{"formula": "Ga₃Al₂P₂Sb₃", "sg": "R3m, no. 160", "xc": "PBEsol", "formation energy [eV per atom]": -0.2}
{"formula": "Sc₂MgO₄", "sg": "R3m, no. 160", "xc": "PBEsol", "formation energy [eV per atom]": -3.3}
{"formula": "BaPtSnGe₂", "sg": "I4mm, no. 107", "xc": "WC", "remark": "doubtful: it includes the strain energy of another functional's geometry", "formation energy [eV per atom]": -0.7}
{"formula": "Cd₅MgS₄Te₂", "sg": "Pmm2, no. 25", "xc": "r²SCAN+D3(BJ)-ATM", "remark": "doubtful: it includes the strain energy of another functional's geometry", "formation energy [eV per atom]": -0.8}
{"formula": "ZrAuSn₂", "sg": "P4/mmm, no. 123", "xc": "TM", "formation energy [eV per atom]": -0.5}
{"formula": "PbGe₇", "sg": "I4̄2m, no. 121", "xc": "LDA", "formation energy [eV per atom]": 0.1}
{"formula": "H₅NCl₂", "sg": "Imm2, no. 44", "xc": "PET-OMat-S+D3(BJ) (machine-learned potential)", "formation energy [eV per atom]": -0.8}
{"formula": "Ba₂Sr₇CaMg₂", "sg": "I4mm, no. 107", "xc": "MACE-MPA-0 (machine-learned potential)", "formation energy [eV per atom]": 0.0}
{"formula": "TaPt₂Se₂S₃Te", "sg": "Cm, no. 8", "xc": "BEEF-vdW", "formation energy [eV per atom]": -0.5}
{"formula": "Heusler TiCo₂Sn", "experiment": "formation enthalpy -154 kJ/mol, or -0.398 eV/atom (powder, 298 K, high-temperature direct synthesis calorimetry)", "xc": "PBEsol", "formation energy [eV per atom]": -0.4}
{"formula": "CsRb₂ReO₄", "sg": "I4̄, no. 82", "xc": "PBEsol", "formation energy [eV per atom]": -1.7}
{"formula": "TbSF", "sg": "P4/nmm, no. 129", "xc": "PBEsol", "formation energy [eV per atom]": -3.0}